First-principles data

crystal; symmetry; case; theory; remark; calculated band gap [eV]; experiment
V8AlGe2; C2/m; (001) surface, 5.6 Å film; r²SCAN; -; 0.00; -
Rb3OI; P63/mmc, No. 194; -; HSE; -; 2.05; -
WMoTe4; Cmm2, No. 35; 2D sheet, 3L; HSE; -; 1.45; -
NbRuNiAl; F-43m, No. 216; (110) surface, 8.6-Å-thick slab; HSE; -; 0.00; -
Sn2Ge3SeTe4; R3m, No. 160; (11-20) surface, 4.3-Å-thick slab; HSE; -; 1.40; -
AgCu5; Amm2, No. 38; (110) surface, 6.7-Å-thick slab; r²SCAN; -; 0.00; -
Ba3SiS3O2; Cmm2; -; DD-r2SCANH; -; 4.75; -
SrP2; P21/c, No. 14; (001) surface, 8.9-Å-thick slab; GGA-PBEsol; doubtful: the cells may differ in a second way, such as a distortion that only some of them made, so their differences needn't come from the stated change; 0.37; bulk SrP2 (P21/c): band gap = 1.3 eV (UV-vis spectroscopy)
Pd3Te2; Ibam, No. 72; -; HSE12; -; 0.00; -
B2InP2As; Pmm2, No. 25; -; HSE; -; 0.50; -
Ba3Pd4Zn4; I-43m; -; HSE; -; 0.00; -
tetragonal PbTiO3; P4mm; -; HSE; -; 3.16; -
SrYAuSe2S; Pm, No. 6; -; HSE; -; 1.30; -
Mg2HgZnS4; I-42m; (100) surface, 5.7 Å film; HSE; -; 3.03; -
SnSe2 (tin(IV) selenide); R-3m, No. 166; 2D sheet, 1L nanosheet; HSE06+D3; -; 1.56; SnSe2 (P-3m1): band gap = 1.0 eV (n-type)
CsNiCl3-type rubidium cobalt trichloride; -; (11-20) surface, 10.4-Å-thick slab; GGA-PBEsol; -; 0.00; -